DFT results

Measurements on bulk KO3Cl (P21/m) find a band gap of 8.0 eV (reflection and photoemission yield spectra). We ran HSE06@PBE on the (010) surface of monoclinic KO3Cl in P21/m (8.4 Å film) and found that its calculated energy gap is 6.74 eV.

As measured, GeSe (Pnma) has a band gap of 1.26 eV (nanostructure, 4 layers, diffuse reflectance). When a two-dimensional (2D) nanosheet of orthorhombic GeSe (2-layer) is calculated with HSE06@PBE, the calculated energy gap is 1.56 eV.

When Ni2RuAl3 in P-3m1 is calculated with DFT (PBE), the calculated energy gap is 0.00 eV.

Measurements on Br2 Cs2 I4 Sn1 (alloy, Fm-3m) find an optical gap of 1.4 eV (film, UV-vis-NIR absorption edge). When Br2 Cs2 I4 Sn1 in I4/mmm, tetragonal is calculated with HSE06@PBE, the calculated energy gap is 0.88 eV.